- α-PbO2-type SnO2 [Pbcn]: DFT-PBEsol average electron effective mass 0.17 m0; vs observed: SnO2 (P42/mnm): electron mass = 0.3 m_e (density-of-states)
- wurtzite AsB, biaxial ε∥ = +2%, (0001) plane: WC V/N 14.1 Å³/atom; vs observed: unstrained AsB (F-43m): volume = 13.63 Å³/atom (diffraction)
- Cu₂NiPt [R-3m]: DFT-PBEsol ρ0 × λ (∥ c) 13.94 10⁻¹⁶ Ω m²
- AlMg₁₀Tl [C2], in the Mg₁₀TlIn lattice: DFT-r2SCAN theoretical electronic band gap 0.00 eV
- alpha-Cr₂O₃, under uniaxial strain of -2.25% in the [0001] direction, other dimensions fixed: DFT (LDA) largest single-site spin moment (m_max) 2.654 Bohr magnetons; vs observed: unstrained Cr2O3 (corundum, R-3c): ordered moment = 2.76 μB (for Cr)
- Ag₂CoSb [Fm-3m]: r2SCAN+rVV10 (remark: not the ground state; doubtful: it includes the strain energy of another functional's geometry) heat of formation 0.39 eV atom⁻¹
- C₂Sc [P6/mmm]: DFT-PBEsol electronic density of states near the Fermi level (within about 0.2 eV) 0.338 states/eV per atom, ⟨vF⟩ 6.507 10⁵ m/s, free-carrier plasma energy averaged over all directions 7.231 eV, in-plane Drude plasma frequency 6.879 eV, free-carrier plasma energy in the c direction 7.888 eV, bulk resistivity × MFP, directional mean 7.005 10⁻¹⁶ Ω m²
- CuGdSn [P6₃mc]: PET-OMat-S (machine-learned potential) V/N 22.2 Å³/atom
- Mg3Zn2O5 [R-3m]: DFT-PBEsol heat of formation -2.21 eV atom⁻¹
- ordered Hf₀.₂₅Zr₀.₇₅N [R-3m], uniaxial strain ∥ [0001]: -1.5%: DFT-PBEsol V/N 11.6 Å³/atom
- SSeZr [P3m1]: PBE+D3(BJ) volumetric mass density 4.871 g/cm³, mean nearest-neighbour (NN) spacing 2.627 Å, length of lattice vector a 3.601 Å, unit-cell parameter c 24.56 Å, mean distance between the zirconium site and the 6 closest atoms 2.640 Å
- CoGe₂O₇Pb₂ [P-42₁m]: DFT-r2SCAN total magnetic moment per atom 0.00 Bohr magnetons per atom
- O₂Ti(B) [C2/m]: DFT (LDA) hole effective mass (harmonic mean over directions) 3.711 m0; vs observed: TiO2 (anatase, I41/amd): hole mass = 0.8 m_e
- CsF₆RbZr [P-3m1], uniaxial strain ∥ [1-100]: +1.5%: MACE-MPA-0 (machine-learned potential) V/N 20.6 Å³/atom
- simple cubic Sb: DFT-PBEsol V/N 28.7 Å³/atom; vs observed: volume = 31.55 Å³/atom (diffraction)
- In₅N₆Y [P31m]: PET-MAD-S 1.6 (machine-learned potential) heat of formation -0.38 eV atom⁻¹
- O₆Pb₂SnTi [Pmm2]: DFT-HSE06 theoretical direct band gap 3.423 eV
- BiO₆Pb₂Ta [Amm2]: DFT-PBEsol volumetric mass density 8.982 g/cm³, mean nearest-neighbour (NN) spacing 2.068 Å, length of lattice vector a 8.066 Å, unit-cell parameter b 6.326 Å, unit-cell parameter c 6.523 Å, mean distance between the bismuth site and the 6 closest atoms 2.318 Å
- BaCuGaP₂ [I-4m2]: DFT-PBEsol (remark: doubtful) electronic density of states near the Fermi level (within about 0.2 eV) 0.116 states/eV per atom
- PdSSe [P2₁/c], under uniaxial strain of +1% in the [001] direction, other dimensions fixed: r2SCAN+rVV10 strain-induced change in total energy 0.224 meV atom⁻¹, uniaxial stress (tension positive) 0.327 GPa
- CuRh [P-6m2]: DFT-PBEsol heat of formation 0.11 eV atom⁻¹
- Nb₃ReS₄Se₄ [P3m1]: r2SCAN+D3(BJ) theoretical electronic band gap 0.00 eV
- Ba2ZrPbO6 [I4/m]: DFT-PBEsol (remark: doubtful) hole effective mass (harmonic mean over directions) 2.669 m0
- TaNbO4 [Cmmm]: DFT-PBEsol (remark: without LO-TO splitting) highest Γ-point phonon frequency 682 cm-1